{"formula": "BiRhO3", "sg": "Pnma", "xc": "r2SCAN", "atomic volume [Å3/atom]": 12.2}
{"formula": "KI", "sg": "Fm-3m", "xc": "AM05", "atomic volume [Å3/atom]": 45.6, "lab value": "volume 43.78 Å³/atom (diffraction)"}
{"formula": "InB2As3", "sg": "Imm2", "xc": "PET-OMat-S (machine-learned potential)", "atomic volume [Å3/atom]": 18.0}
{"formula": "IrSbP", "sg": "P21/c, monoclinic", "xc": "r2SCAN", "atomic volume [Å3/atom]": 18.7}
{"formula": "Pt6SnPb", "sg": "P4/mmm, tetragonal", "xc": "PBEsol", "atomic volume [Å3/atom]": 16.5}
{"formula": "La2RhSn4", "sg": "Amm2, orthorhombic", "xc": "PET-OMat-S (machine-learned potential)", "atomic volume [Å3/atom]": 27.1}
{"formula": "Fe4Rh5Zn", "sg": "P4/mmm, tetragonal", "xc": "PBEsol", "atomic volume [Å3/atom]": 13.1}
{"formula": "V4CoRu3", "sg": "Im-3m, cubic", "xc": "r²SCAN+rVV10", "atomic volume [Å3/atom]": 13.0}
{"formula": "layered perovskite Sr2VO4", "xc": "r2SCAN", "atomic volume [Å3/atom]": 13.1, "lab value": "volume 13.22 Å³/atom (diffraction)"}
{"formula": "Sb2SSe2", "sg": "C2/m, monoclinic", "xc": "r²SCAN+D3(BJ)", "atomic volume [Å3/atom]": 26.0}
{"formula": "Zr2Se3Te", "sg": "C2/m, monoclinic", "xc": "r²SCAN+D3(BJ)", "atomic volume [Å3/atom]": 27.1}
{"formula": "Sc3Co2Pd", "sg": "P4/mmm, tetragonal", "xc": "PBEsol", "atomic volume [Å3/atom]": 15.5}